DFT results

| crystal | symmetry | case | functional | remark | result | experimental value |
|---|---|---|---|---|---|---|
| AlCr4CuSe8 | No. 216 | uniaxial strain ε = +1% along [110] | DFT-HSE06 | - | calculated VBM–CBM gap 0.94 eV | - |
| HfTe5 | No. 63 | uniaxial strain ε = -1.5% along [100] | r2SCAN+D3(BJ) | - | length of lattice vector a 3.931 Å; length of lattice vector b 14.76 Å; c 13.75 Å; ρ_calc 6.801 g/cm^3; average nearest-neighbour interatomic distance 2.880 Å; minimum first-shell distance around Hf 2.930 Å | HfTe5 (Cmcm): a = 3.964, b = 14.443, c = 13.684 Å (10 K, powder diffraction, on the paper's own axes); unstrained HfTe5 (Cmcm): density = 6.806 g/cm³ (298 K, pycnometry) |
| AlInNa2Se4 | No. 82 | - | PET-OMat-S (machine-learned potential) | - | isotropic shear modulus μ (Hill approximation) 9.60 GPa; Young's modulus (Voigt–Reuss–Hill average) 25.79 GPa; c11 49.51 GPa; c12 22.25 GPa; c13 24.43 GPa; c33 25.10 GPa | - |
| BCHf4 | No. 109 | - | SevenNet-0 (machine-learned potential) | - | formation energy per atom -0.53 eV atom⁻¹ | - |
| Nb6Mg3Ag | Amm2 | - | DFT-HSE06 | - | formation energy per atom 0.13 eV atom⁻¹ | - |
| CGaW2 | No. 160 | at the lattice parameters of Nb2GaC | DFT-PBEsol | - | density of electronic states g(E) within roughly 0.2 eV on either side of the Fermi level 0.651 states/eV per atom; average band velocity magnitude at EF 4.732 10⁵ m/s; isotropic shear modulus μ (Hill approximation) 76.59 GPa; Young's modulus (Voigt–Reuss–Hill average) 194.3 GPa; c11 241.3 GPa; c12 74.44 GPa | - |
| ScSCl | Pmmn | - | DFT (LDA) | - | calculated minimum direct band gap 1.712 eV | - |
| As7B6In | No. 146 | - | GFN1-xTB (tight binding) | - | effective mass of electrons 0.32 m_e | - |
| Li5CoSeO2 | P4/mmm | - | DFT-PBEsol | - | c44 17.78 GPa; largest atomic spin magnetic moment 1.761 Bohr magnetons; ν (Hill average) 0.288; polycrystalline P-wave velocity 5.509 km s⁻¹; shear sound speed (polycrystalline) 3.004 km s⁻¹; Debye temperature ΘD from the average sound velocity 424.4 K | - |
| Al6CoCu3 | No. 156 | uniaxial strain ε = -0.5% along [1-100] | DFT-r2SCAN | - | density of electronic states g(E) within roughly 0.2 eV on either side of the Fermi level 0.173 states/eV per atom; energy difference ΔE with respect to the unstrained lattice 0.249 meV per atom; uniaxial tensile stress (negative in compression) -1.065 GPa | - |
| MoNb2P5Ta2 | No. 187 | ordering with P-6m2 symmetry, 13% of pairs unlike | DFT-r2SCAN | - | length of lattice vector a 3.308 Å; c 16.44 Å; ρ_calc 8.508 g/cm^3; average nearest-neighbour interatomic distance 2.514 Å | - |
| FeGaO4 | P21/c | - | DFT-HSE06 | not the ground state; doubtful: the gap is so narrow that the bands may be crossed or inverted | calculated VBM–CBM gap 0.14 eV | - |
| gray As | No. 166 | - | r2SCAN+D3(BJ) | - | length of lattice vector a 3.754 Å; ρ_calc 5.743 g/cm^3; average nearest-neighbour interatomic distance 2.513 Å; minimum first-shell distance around As 2.513 Å; longest As bond length in the first coordination shell 2.513 Å | a = 3.76, c = 10.555 Å (arsenic structure, 299 K, X-ray diffraction), density = 5.7 g/cm³ (trigonal, 298 K) |
| Mg2Ge5ZnO8 | P4mm | at 1.5 GPa | r2SCAN+rVV10 | - | relative change in volume ΔV/V0 -3.769 % | - |
| C2H4O2 | No. 33 | - | r2SCAN+D3(BJ) | - | calculated minimum direct band gap 5.744 eV | - |
| Ir2O8TiW | No. 35 | biaxially strained by +0.5% in the (100) plane | DFT (LDA) | - | mean atomic volume 10.6 Å³ per atom | - |